{"compound": "Zr2W3N5", "space_group": "I4/mmm", "method": "GGA-PBEsol", "average volume per atom [Å³ per atom]": 10.7}
{"compound": "AlCu", "space_group": "R-3m", "system": "(0001) biaxial strain, ε = -2%", "method": "EAM (force field)", "average volume per atom [Å³ per atom]": 12.6, "experimental value": "unstrained AlCu (C2/m): volume = 14.03 Å³/atom (diffraction)"}
{"compound": "MgZnTe2", "space_group": "P3m1", "method": "PBE+D3", "average volume per atom [Å³ per atom]": 30.6}
{"compound": "MgHgTe10", "space_group": "C2/m", "system": "external pressure of 2 GPa", "method": "PET-OMAD-S (machine-learned potential)", "average volume per atom [Å³ per atom]": 29.2}
{"compound": "Cr4MnBi2", "space_group": "I4/mcm", "method": "GGA-PBE", "average volume per atom [Å³ per atom]": 17.2}
{"compound": "Li4NbO4", "space_group": "I4/m", "method": "GGA-PBEsol", "average volume per atom [Å³ per atom]": 10.5}
{"compound": "wolframite-type scandium tantalate", "method": "SevenNet-l3i5 (machine-learned potential)", "average volume per atom [Å³ per atom]": 12.0}
{"compound": "AlBN2", "space_group": "Cm", "system": "(100) biaxial strain, ε = +1.6%", "method": "PET-MAD-S 1.6 (machine-learned potential)", "average volume per atom [Å³ per atom]": 9.1}
{"compound": "TiVWGe6", "space_group": "P2", "system": "uniaxially strained by +2.4% along [010]", "method": "RPBE", "average volume per atom [Å³ per atom]": 16.0}
{"compound": "Li2CrO3", "space_group": "C2/m", "method": "LDA", "remark": "not the ground state", "average volume per atom [Å³ per atom]": 7.8}
{"compound": "PZT 50/50", "space_group": "P4mm", "method": "MACE-MPA-0 (machine-learned potential)", "average volume per atom [Å³ per atom]": 14.7}
{"compound": "Ta2NbCo9", "space_group": "P-3m1", "system": "uniaxially strained by -1.5% along [11-20]", "method": "r²SCAN", "average volume per atom [Å³ per atom]": 11.6}
{"compound": "Ba2OTe", "space_group": "P3m1", "system": "external pressure of 4.5 GPa", "method": "SevenNet-0 (machine-learned potential)", "average volume per atom [Å³ per atom]": 35.2, "experimental value": "Ba2OTe (P4/nmm) at ambient pressure: volume = 31.49 Å³/atom (200 K, diffraction)"}
{"compound": "B2 ScCd", "space_group": "Pm-3m", "method": "LDA", "average volume per atom [Å³ per atom]": 20.2}
{"compound": "B2 RhAl", "space_group": "Pm-3m", "method": "r²SCAN", "average volume per atom [Å³ per atom]": 13.2}
{"compound": "SrAgSCl", "space_group": "P4/nmm", "method": "SevenNet-0 (machine-learned potential)", "average volume per atom [Å³ per atom]": 23.5}
{"compound": "TiTaNbIr9", "space_group": "P4mm", "method": "r²SCAN", "average volume per atom [Å³ per atom]": 14.7}
{"compound": "Sn3GeSe8", "space_group": "P-3m1", "method": "LDA", "average volume per atom [Å³ per atom]": 23.9}
{"compound": "WTaSe4", "space_group": "P-3m1", "method": "LDA", "average volume per atom [Å³ per atom]": 20.3}
{"compound": "layered perovskite Sr2MoO4", "space_group": "I4/mmm", "method": "PET-OMAD-S (machine-learned potential)", "average volume per atom [Å³ per atom]": 13.7}
{"compound": "MoPdGe", "space_group": "P-62m", "method": "PET-OMat-S (machine-learned potential)", "average volume per atom [Å³ per atom]": 15.4}
{"compound": "Li6SbBi", "space_group": "R-3m", "method": "r²SCAN", "average volume per atom [Å³ per atom]": 18.0}
{"compound": "LaAgTi2O6", "space_group": "P4/mmm", "method": "r²SCAN+D3(BJ)", "average volume per atom [Å³ per atom]": 11.6}
{"compound": "TiV2NbO8", "space_group": "Cmmm", "method": "PET-OMat-S (machine-learned potential)", "average volume per atom [Å³ per atom]": 11.1}